DFT results

With DFT-HSE06, we obtain for Pt3V (space group Pm-3m, cubic) (-1% uniaxial strain along [111]) (remark: doubtful) a magnetic moment per atom of 0.33 μB per atom. As measured, unstrained Pt3V (Pm-3m) has a saturation moment per atom of 0.025 μB (4.2 K, high-field magnetization to 150 kOe).
With r2SCAN+SOC, we obtain for NaGeSb (space group P63mc) (+2% biaxial strain in the (0001) plane, other dimensions held) (remark: doubtful: the gap is so narrow that the bands may be crossed or inverted) a computed lowest direct bandgap of 0.277 eV.
Calculations on BiAg2GaS4 (space group I-4) with DFT-r2SCAN yield a min. optical phonon freq. at Γ (imag. as negative) of 19.19 1/cm.
Calculations on MgMnPt2 (space group Pmmm) (+2.25% uniaxial strain along [110]) with OFR2 yield a computed VBM–CBM gap of 0.00 eV.
Calculations on CoGaRe2 (space group F-43m, cubic) with OFR2 yield an E_f of 0.08 eV atom⁻¹.
Calculations on Cd5MgS5Se (space group P3m1) with vdW-DF3-opt1 yield a computed VBM–CBM gap of 1.11 eV.
With PET-OMAD-S (machine-learned potential), we obtain for C2PV4Zn (space group P-6m2, hexagonal) a min. optical phonon freq. at Γ (imag. as negative) of 109.8 1/cm.
Calculations on ordered CdSiAs0.5Sb1.5 (space group C2, monoclinic) with GW (G₀W₀@HSE06) yield a computed VBM–CBM gap of 0.97 eV.